Formula & Space group & System & Method & Remark & Result & experiment \\
\hline
zinc-blende ZnS & F-43m & - & AM05 & - & lattice parameter a 5.372 Å & a = 5.409 Å (cubic) \\
Na₂In₂GeS₆ & Cc, monoclinic & - & DFT-PBEsol & - & lattice parameter a 12.059 Å; b lattice parameter 7.917 Å; c-axis length 12.300 Å; angle β between lattice vectors a and c 108.75 deg & a = 12.165, b = 7.821, c = 12.236 Å (single crystal, 293 K, single-crystal X-ray diffraction, on the paper's own axes) \\
β-SrCN₂ & - & on the r2SCAN structure & TASK & - & calculated minimum direct energy gap 5.97 eV & - \\
L21 Ni₂ZrSn & - & - & PBE0 & - & Debye temperature T_D 344 K & Debye temperature 318 K (Heusler) \\
skutterudite CeFe₄P₁₂ & - & - & revTPSS & - & calculated minimum direct energy gap 0.61 eV & optical gap 0.23 eV (filled skutterudite, optical) \\
Li₂MoO₃(TeO₃) & P2₁/c, monoclinic & - & DFT (r2SCAN) & - & crystal cohesive energy 4.74 eV atom⁻¹ & - \\
GaF3 & R-3c & - & r²SCAN+rVV10 & - & lattice parameter a 4.848 Å; c-axis length 13.120 Å & a = 5, c = 12.97 Å (VF3 type) \\
Pb₂(VO)₃(SeO₃)₅ & Pnma, orthorhombic & - & r²SCANh & - & calculated band-gap energy 3.19 eV & Pb2(VO)3(SeO3)5 (orthorhombic): band gap 3.14 eV \\
KTaO3 & Pm-3m & on the r2SCAN structure & hybrid DFT (HSE06) & on the structure from r²SCAN, of the electrons alone, at long wavelengths & refraction index 2.13; birefringence Δn 0.000 & refractive index 2.24 (cubic perovskite, single crystal, paraelectric phase) \\
NbAu₂ & P6/mmm, hexagonal & - & r²SCAN+rVV10 & - & E_form -0.18 eV atom⁻¹ & - \\
cubic spinel CdCr₂O₄ & - & - & PBEsol+U, on the crystal relaxed again in that, with a U of 2.8 eV on Cr & the highest of several & ω_LO(Γ) 655 cm⁻¹ & - \\
otavite (CdCO3) & R-3c & - & r²SCAN+D3 & - & bulk modulus 110 GPa & bulk modulus 97 GPa \\
Mo₂BC & Cmcm, orthorhombic & - & BEEF-vdW & - & longitudinal acoustic velocity (v_L) 8.11 km s⁻¹; speed of sound (shear) 4.67 km s⁻¹; Debye temperature T_D 705 K & Debye temperature 529 K (orthorhombic, polycrystal, calorimetric, computed per mole of Mo atoms, not per all atoms) \\
Li₂Mo₂O₅(SeO₃)₂ & Pmn2₁, orthorhombic & - & r²SCAN+D4 & - & E_form -1.75 eV atom⁻¹ & - \\
B1 NaBr & - & - & vdW-DF3-opt2 & - & orientation-averaged shear modulus G 13.4 GPa; E (polycrystalline average) 33.7 GPa; ν_iso 0.253; elastic constant C11 49.7 GPa; elastic constant C12 9.2 GPa; elastic constant C13 9.2 GPa & shear modulus 11 GPa (cubic, polycrystal, 293 K), Young's modulus 29 GPa, Poisson's ratio 0.264 (NaCl structure, polycrystal, 298 K, Voigt-Reuss-Hill average of single-crystal constants, from single-crystal elastic constants), C11 39.7 GPa (300 K), C12 9.7 GPa (rock-salt, single crystal, 293 K) \\
Sn₄As₃ & R3̄m, rhombohedral & - & DFT (LDA) & - & E_form -0.09 eV atom⁻¹ & - \\
FeTe₂O₅Br & P2₁/c, monoclinic & - & revTPSS & - & m_spin(Fe) 3.70 μB & ordered moment 4.02 μB (single crystal, for Fe, amplitude of incommensurate modulated moment, combined 1.8 K and 5 K data, neutron diffraction) \\
Mn2SiO4 & Pnma & - & B3LYP & - & Debye temperature T_D 500 K & Debye temperature 535 K (300 K, from elastic constants) \\
anti-NiAs-type CrH & - & - & BEEF-vdW & - & elastic constant C33 459 GPa; elastic constant C44 186 GPa; elastic constant C66 132 GPa & - \\
cubic perovskite SrTiO₃ & - & - & hybrid DFT (HSE06) & - & highest zone-centre mode frequency (LO/TO splitting included) 782 cm⁻¹ & - \\
Be₄B & P4/nmm, tetragonal & - & r²SCAN+rVV10 & - & bulk modulus 141 GPa & bulk modulus 123 GPa (298 K, adiabatic) \\
Rb₂CuVS₄ & Fddd, orthorhombic & - & HSEsol & - & average volume per atom 26.0 A^3/atom & volume 26.55 Å³/atom (293 K, diffraction) \\
C15 HoPt₂ & - & - & MACE-MPA-0 (a learned potential that was trained on PBE), at its own relaxed structure and not DFT's & - & E_form -1.13 eV atom⁻¹ & - \\
Ba5Nb4O15 & P-3m1 & - & rVV10 & - & lattice parameter a 5.860 Å; c-axis length 11.895 Å & a = 5.79, c = 11.75 Å (Ba5Ta4O15 type) \\